DFT results

According to rVV10, trigonal Hf₂WS₃Se₃ (space group P3m1) has a GH of 26.58 GPa, an isotropic Young's modulus in the Voigt–Reuss–Hill (VRH) scheme of 65.35 GPa, a second-order elastic constant C11 of 124.5 GPa, a second-order elastic constant C12 of 26.53 GPa, a second-order elastic constant C13 of 13.35 GPa and a second-order elastic constant C33 of 48.17 GPa.
According to DFT-r2SCAN, Rb2AcYTe4 (space group P2/m) has a static dielectric constant κ of 11.6.
Measurements on unstrained KSbS2 (C2/c) find a band gap of 1.67 eV (polycrystal, 300 K, database entry flagged as not calculated). At the DFT-HSE06 level, KSbS2 (space group C2/c) (+1.5% uniaxial strain along [010], other dimensions held) shows a computed band-gap energy of 2.32 eV.
According to DFT-PBEsol, tetragonal BaMgAsH (space group P4/nmm) has a computed direct band gap of 1.468 eV.
According to PBEsol+DMFT, orthorhombic TiMnIrNi (space group Pmmm) (remark: not the ground state) has a max. long-lived d moment (PM state) of 3.254 μ_B and a largest instantaneous d-electron local moment of 3.478 μ_B.
Experiment gives GaP (F-43m) a volume of 20.24 Å³/atom (diffraction). At the AFQMC level, gallium phosphide (GaP) shows an average volume per atom of 20.1 Å³ per atom.
According to r²SCAN+D3(BJ), monoclinic gallium antimonate (GaSbO₄) (space group P2/c) (remark: doubtful: it includes the strain energy of another functional's geometry) has an E_form of -1.83 eV/atom.
At the DFT-HSE06 level, trigonal LaZrNi₂Ge₂ (space group P3̄m1) shows an average volume per atom of 18.3 Å³ per atom.
At the r²SCAN+D3(BJ)+SOC level, tetragonal NaAgZnSnS₄ (space group I4̄) shows an average volume per atom of 23.3 Å³ per atom.
At the r²SCAN0+SOC level, tetragonal BaScO₂F (space group P4/mmm) shows a computed band-gap energy of 5.93 eV.
At the AM05 level, trigonal magnesium germanium nitride (MgGeN₂) (space group P3m1) (-3% uniaxial deformation along [0001], cell otherwise fixed) shows a ΔE vs. the undeformed cell of 9.925 meV per atom and an axial stress under uniaxial loading (tensile positive) of -8.686 GPa.
At the optB88-vdW+U level, karelianite (vanadium sesquioxide) ((101̄0) in-plane biaxial strain of -2%) shows a net spin moment of 0.80 Bohr magnetons per atom.
In experiments on MgSe (rock salt, Fm-3m), the electronic permittivity is 5.9. According to r²SCAN+D3(BJ), tetragonal magnesium selenide (MgSe) (space group P4₂/mnm) (remark: doubtful: the cell's symmetry or starting geometry may have kept it from a lower structure) has an orientationally averaged electronic relative permittivity εr,∞ of 4.081.
According to HSE03, tetragonal GdTeCl (space group P4/nmm) has a computed band-gap energy of 0.62 eV.
According to DFT-PBEsol, Ta3WMo2 (space group P4/mmm) has a lowest zone-centre optic mode frequency (negative when imaginary) of 70.35 cm⁻¹, a phonon-limited in-plane resistivity ρab at 300 K of 4.392 micro-ohm cm, a ρph(300 K) along c of 5.346 micro-ohm cm, a λe-ph of 0.253 and a conduction-electron mean free path at 300 K of 16.19 nm.
At the r²SCAN+SOC level, orthorhombic W₃Rh₅ (space group Amm2) shows an E_form of -0.18 eV/atom.
As measured, MnAl (τ, P4/mmm) has an ordered moment of 1.94 μB (for Mn). At the r²SCAN+SOC level, L10 manganese aluminum shows a N(E) within ~0.4 eV of EF of 0.527 states/eV per atom, a max. atomic spin moment ms of 2.840 μ_B and a magnitude of the largest atomic orbital magnetic moment of 0.013 μ_B.
At the vdW-DF-cx level, tetragonal In₂GeO (space group I4̄2d) shows a computed band-gap energy of 0.00 eV.
At the DFT-PBEsol level, monoclinic Eu₂HfZrP₄ (space group P2/m) (remark: not the ground state) shows a lowest zone-centre optic mode frequency (negative when imaginary) of 95.42 cm⁻¹.
At the DFT-PBEsol level, monoclinic SnZrSi₂O₇ (space group C2) shows an average volume per atom of 12.8 Å³ per atom.
At the DFT-r2SCAN level, tetragonal PtCo₂Pd (space group P4mm) (remark: doubtful: it relaxed to a cell whose proportions differ from the given one's by over 8%) shows a net spin moment of 1.16 Bohr magnetons per atom.
According to MACE-MPA-0 (machine-learned potential), Cr4N (space group Cmmm) (at 7.5 GPa) has a lowest zone-centre optic mode frequency (negative when imaginary) of 71.63 cm⁻¹.
According to DFT-PBEsol, rhombohedral SrBi₂Ga₂O₇ (space group R32) (at the lattice parameters of SrBi₂Al₂O₇) has a lowest zone-centre optic mode frequency (negative when imaginary) of -98.32 cm⁻¹, an orientationally averaged electronic relative permittivity εr,∞ of 4.032, an isotropically averaged refractive index n(λ → ∞) of 2.008 and a linear birefringence (e-ray index minus o-ray index) of -0.180.
At the DD-RSH-CAM level, monoclinic BaCF (space group C2/m) ((001) in-plane biaxial strain of +1.2%) shows a computed direct band gap of 6.774 eV.